Within r²SCAN, orthorhombic Ca$_{2}$MgCo$_{2}$ [Immm] (with the lattice vectors of Ca$_{2}$MgRh$_{2}$) (remark: doubtful) is found to have a lowest zone-center optical phonon frequency (negative if imaginary) of -121.0 1/cm.

Within PET-OMAD-S (machine-learned potential), tetragonal CdSnZn$_{2}$Te$_{4}$ [I$\bar{4}$] is found to have a lowest zone-center optical phonon frequency (negative if imaginary) of 24.92 1/cm.

rhombohedral SrRh$_{2}$Zn [R$\bar{3}$m] was studied in SevenNet-l3i5 (machine-learned potential), where its lowest zone-center optical phonon frequency (negative if imaginary) equals 30.32 1/cm.

orthorhombic V$_{3}$Pb [Cmcm] (with the lattice vectors of Ti$_{3}$Pb) was studied in SevenNet-0 (machine-learned potential) (remark: doubtful), where its lowest zone-center optical phonon frequency (negative if imaginary) equals -37.25 1/cm.

Within PET-OMat-S (machine-learned potential), orthorhombic MoZr$_{2}$TiN$_{4}$ [Pmm2] is found to have a lowest zone-center optical phonon frequency (negative if imaginary) of -178.9 1/cm.

trigonal Si$_{5}$C [P3m1] was studied in r²SCAN, where its lowest zone-center optical phonon frequency (negative if imaginary) equals 109.2 1/cm.

Within GGA-PBEsol, K2NiF4-type Sr$_{2}$TiO$_{4}$ is found to have a lowest zone-center optical phonon frequency (negative if imaginary) of 113.7 1/cm, a κ$_{l}$,avg (300 K) of 5.540 W/(m K), a basal-plane (⊥ c) lattice thermal conductivity at T = 300 K of 5.968 W/(m K), a c-axis lattice thermal conductivity at 300 K of 4.682 W/(m K) and a Tr(κ$_{L}$)/3 at 300 K with zero isotopic mass variance of 5.559 W/(m K). In the lab, Sr2TiO4 (I4/mmm) shows a thermal conductivity of 2.9 W/(m K) (film, 200 nm, along c, 295 K, time-domain thermoreflectance).

orthorhombic GaAlBAs$_{3}$ [Imm2] was studied in GGA-PBEsol, where its lowest zone-center optical phonon frequency (negative if imaginary) equals 74.30 1/cm.

orthorhombic NbPd$_{2}$ [Immm] (at 4 gigapascals) was studied in r²SCAN, where its lowest zone-center optical phonon frequency (negative if imaginary) equals 138.3 1/cm.

Within PET-OMAD-S (machine-learned potential), trigonal Si$_{5}$Ge [P3m1] is found to have a lowest zone-center optical phonon frequency (negative if imaginary) of 77.31 1/cm.

Within PET-OMAD-S (machine-learned potential), Au3Ag2 [I4/mmm] is found to have a lowest zone-center optical phonon frequency (negative if imaginary) of 46.31 1/cm.

Within PET-OMAD-S+D3(BJ) (machine-learned potential), RuIn3 [P42/mnm] (+1% biaxial strain in the (110) plane) is found to have a lowest zone-center optical phonon frequency (negative if imaginary) of 47.52 1/cm.

Within PET-MAD-S 1.6 (machine-learned potential), monoclinic FrCs$_{2}$I$_{3}$Br$_{6}$ [C2/m] is found to have a lowest zone-center optical phonon frequency (negative if imaginary) of 23.62 1/cm.

Within r²SCAN, Ca3MgPSbI2 [Pm] is found to have a lowest zone-center optical phonon frequency (negative if imaginary) of 47.34 1/cm.

Within GGA-PBEsol, monoclinic CdSbO$_{2}$I [P2$_{1}$/m] is found to have a lowest zone-center optical phonon frequency (negative if imaginary) of 44.04 1/cm.

tetragonal Nb$_{4}$CuSn [I422] (with the lattice vectors of Nb$_{4}$CuGa) was studied in r²SCAN, where its lowest zone-center optical phonon frequency (negative if imaginary) equals 99.44 1/cm.